ErPS4 in I41/amd was studied in HISS, where its maximum local spin moment equals 2.994 μB.
Within MACE-MPA-0 (machine-learned potential), RuRh2In3 in P4/mmm is found to have a Voigt–Reuss–Hill shear modulus of 60.91 GPa, a polycrystalline Young's modulus (Hill) of 160.3 GPa, an elastic modulus C11 of 200.0 GPa, an elastic modulus C12 of 116.7 GPa, an elastic modulus C13 of 118.9 GPa and an elastic modulus C33 of 196.7 GPa.
BaCuBiS3 in P21/m was studied in N12-SX, where its theoretical minimum direct energy gap equals 1.905 eV.
In experiments on PdIn (Pm-3m), the band gap is 0 eV (B2, a metal, no gap). CsCl-type PdIn was studied in GW (G₀W₀@PBE), where its theoretical band gap equals 0.0 eV.
Experiment gives Br (Cmce) a volume of 31.89 Å³/atom (5 K, diffraction). Within PET-OMAD-S+D3(BJ) (machine-learned potential), elemental bromine in Cmce is found to have a mean atomic volume of 28 Å^3/atom.
Ba3In4O9 in R32 was studied in DFT (PBEsol), where its mean atomic volume equals 15 Å^3/atom.
MnFe5Pd2 in Pmmm was studied in vdW-DF2, where its density of states within about 0.2 eV of the Fermi energy equals 0.909 states/eV per atom, its electron spin polarization in an energy window around EF equals -61.95 % and its maximum local spin moment equals 3.521 μB.
MnZn2InN in P4/mmm (on the lattice of MnCo2InN) was studied in vdW-DF2, where its density of states within about 0.2 eV of the Fermi energy equals 0.436 states/eV per atom, its electron spin polarization in an energy window around EF equals -37.12 % and its maximum local spin moment equals 2.323 μB.